First-principles data

Mn2RbCsO3 [Pnma, orthorhombic] | r2SCAN | net magnetic moment 0.0 μB/atom
cubic magnesium stannide, lattice fixed to that of Mg2Pb | WC | shear modulus (Hill average) 26.50 GPa | Young's modulus (Hill average) 64.39 GPa | elastic constant C11 68.58 GPa | elastic constant C12 22.19 GPa | elastic constant C44 28.96 GPa | Poisson's ratio (Hill average) 0.215; vs observed: unstrained Mg2Sn (Fm-3m): shear modulus = 34.2 GPa (Voigt average from measured stiffnesses), C11 = 82.4 GPa (300 K), C12 = 20.8 GPa (sound velocities), C44 = 36.6 GPa (300 K)